{"formula": "cubic GeSb12O20", "sg": "I23, No. 197", "xc": "HSE06 hybrid DFT", "computed least direct gap [eV]": 3.80, "computed band gap with spin-orbit coupling [eV]": 3.32, "density [g/cm³]": 6.21, "energy above competing phases [meV/atom]": 85}
{"formula": "KBaInWO6", "sg": "F-43m", "xc": "HSE06 hybrid DFT", "computed least direct gap [eV]": 4.61}
{"formula": "monoclinic MgAg2GeS4", "sg": "Pc, No. 7", "xc": "HSE06 hybrid DFT", "computed least direct gap [eV]": 2.57}
{"formula": "Ag2ZnSnTe4", "sg": "I-4", "xc": "HSE06 hybrid DFT", "computed least direct gap [eV]": 0.90, "density [g/cm³]": 5.83, "energy above competing phases [meV/atom]": -13}
{"formula": "GdFeO3", "sg": "Pnma", "xc": "HSE06 hybrid DFT", "computed least direct gap [eV]": 3.63, "computed band gap with spin-orbit coupling [eV]": 3.63, "expt.": "band gap 2.21 eV (powder, UV-vis absorption)"}
{"formula": "hexagonal ordered NaTa0.5Nb0.5O2", "sg": "P-6m2, No. 187", "xc": "HSE06 hybrid DFT", "computed least direct gap [eV]": 2.26, "density [g/cm³]": 7.33, "energy above competing phases [meV/atom]": 21}
{"formula": "Cu2SiTe2Se", "sg": "Cmc21", "xc": "HSE06 hybrid DFT", "computed least direct gap [eV]": 1.20}
{"formula": "triclinic ordered CuIn0.5Al0.5Se0.5S1.5", "sg": "P1, No. 1", "xc": "HSE06 hybrid DFT", "computed least direct gap [eV]": 1.91}
{"formula": "Ba2PtO3", "sg": "Immm", "xc": "r2SCAN meta-GGA", "computed least direct gap [eV]": 1.08}
{"formula": "tetragonal TaAgLi2Te4", "sg": "P-42m, No. 111", "xc": "HSE06 hybrid DFT", "computed least direct gap [eV]": 2.34}
{"formula": "tetragonal AlBe2CuTe4", "sg": "I-42m, No. 121", "xc": "r²SCAN+rVV10", "computed least direct gap [eV]": 1.95}
{"formula": "tetragonal TaAuLi2Te4", "sg": "P-42m, No. 111", "xc": "HSE06 hybrid DFT", "computed least direct gap [eV]": 2.23}
{"formula": "tetragonal TiSr2BaO5", "sg": "P4/ncc, No. 130", "xc": "HSE06 hybrid DFT", "computed least direct gap [eV]": 4.42}
{"formula": "tetragonal HfCN2F2", "sg": "P4/mmm, No. 123", "xc": "r²SCANh", "computed least direct gap [eV]": 3.61, "computed band gap with spin-orbit coupling [eV]": 3.49, "density [g/cm³]": 3.84, "energy above competing phases [meV/atom]": 121}
{"formula": "orthorhombic PtPdS2", "sg": "Pmmm, No. 47", "xc": "r2SCAN meta-GGA", "computed least direct gap [eV]": 0.25}
{"formula": "monoclinic GaKTe2", "sg": "C2/c, No. 15", "xc": "HSE06 hybrid DFT", "computed least direct gap [eV]": 2.12}